DFT results

Compound	Space group	Case	Method	V/N [Å^3/atom]	measured
MnB$_2$	P6/mmm	uniaxial strain ∥ [0001]: +1.2%	PBEsol	7.5	unstrained MnB2 (P6/mmm): volume = 7.92 Å³/atom (diffraction)